trigonal In2HfGeTe6 (P3, #143)
functional: r2SCAN+rVV10
theoretical min. direct gap: 0.69 eV

orthorhombic scandium rhodium boride (ScRhB) (Cmcm, #63)
functional: DFT (r2SCAN)
atomic volume: 13.1 A^3/atom

SO2 (Aea2)
functional: r2SCAN+rVV10
mass density: 2.09 g/cc
cohesive energy Ec: 3.99 eV per atom
measured: SO2 (phase not stated): density = 1.928 g/cm³ (82 K)

MgAu (P42/mmc)
functional: DFT (r2SCAN)
atomic volume: 17.4 A^3/atom
measured: MgAu (Pm-3m): volume = 17.31 Å³/atom (diffraction)

cubic LiBaAcIrO6 (F-43m, #216)
functional: DFT (r2SCAN)
atomic volume: 12.8 A^3/atom

triclinic barium nickel titanium oxide (BaNi2TiO6) (P-1, #2)
functional: r2SCAN+U
formation energy per atom: -2.16 eV per atom

rhombohedral barium nickel aluminum silicide (BaNiAlSi2) (R-3m, #166)
functional: DFT (r2SCAN)
formation energy per atom: -0.53 eV per atom

orthorhombic hafnium vanadium oxide (HfV2O5) (Cmcm, #63)
functional: r2SCAN+U
magnetic moment per atom: 0.00 μ_B/atom

cubic chromium antimonide (Cr3Sb) (Pm-3n, #223), double counting: fixed, bands: pbesol, kelvin: 600
functional: PBEsol+DMFT at 600 K with a fixed double counting
share of the density of states projected onto magnetic ions at the poorer gap edge in dynamical mean-field theory (0 if there is no gap or a wide band sets it): 0.00 %

orthorhombic manganese cobalt boride (MnCoB) (Ima2, #46)
functional: DFT (r2SCAN)
atomic volume: 9.2 A^3/atom

CsAgF6 (R-3)
functional: DFT (r2SCAN)
formation energy per atom: -1.54 eV per atom

monoclinic erbium hafnium zinc silicide (ErHfZnSi2) (C2/m, #12)
functional: DFT (r2SCAN)
formation energy per atom: -0.69 eV per atom

Ti3O5 (Cmcm)
functional: DFT (r2SCAN)
atomic volume: 11.5 A^3/atom
measured: volume = 10.77 Å³/atom (diffraction)

rhombohedral S6O18 (R-3, #148)
functional: GW (G0W0@r2SCAN)
theoretical energy gap: 9.60 eV

orthorhombic Cu2Te (cuprous telluride) (Cmcm, #63)
functional: r2SCAN+rVV10
magnetic moment per atom: 0.00 μ_B/atom

FeCuGa (P63/mmc)
functional: DFT (r2SCAN)
theoretical energy gap: 0.00 eV

BaAuGaO4 (P2/c)
functional: DFT (r2SCAN)
formation energy per atom: -1.65 eV per atom

triclinic barium lutetium oxide (Ba2LuO5) (P-1, #2)
functional: DFT (r2SCAN)
mass density: 6.34 g/cc
decomposition energy (negative if stable): 86 meV atom⁻¹
cohesive energy Ec: 5.48 eV per atom

rhombohedral cobalt hafnium sulfide (CoHfS3) (R-3m, #166)
functional: r2SCAN+rVV10
theoretical min. direct gap: 0.18 eV

BiMnGaO4 (Pnma)
functional: a learned potential, on a structure that the potential relaxed and DFT didn't
equilibrium volume V0 from ML force field relaxation only (no DFT relaxation): 13.91 A^3/atom
formation energy from a machine-learning potential on its own relaxed structure without DFT relaxation: -1.797 eV per atom
MLIP energy above competing phases (MLIP-relaxed structure, no DFT relaxation): 54 meV atom⁻¹

triclinic intermetallic In2Al (P-1, #2)
functional: DFT (r2SCAN)
atomic volume: 23.1 A^3/atom

Li2Fe2Ru2O9 (P3c1), (11-20) surface
functional: DFT (r2SCAN)
surface formation energy: 1.45 J/m^2

hexagonal yttrium iron silicide (YFe3Si2) (P63/mmc, #194)
functional: DFT (r2SCAN)
mass density: 5.78 g/cc
decomposition energy (negative if stable): -10 meV atom⁻¹
cohesive energy Ec: 5.07 eV per atom
density of states at the Fermi level: 0.45 per eV per atom

CoPd2TlH (Pmmm)
functional: DFT (r2SCAN)
magnetic moment per atom: 0.00 μ_B/atom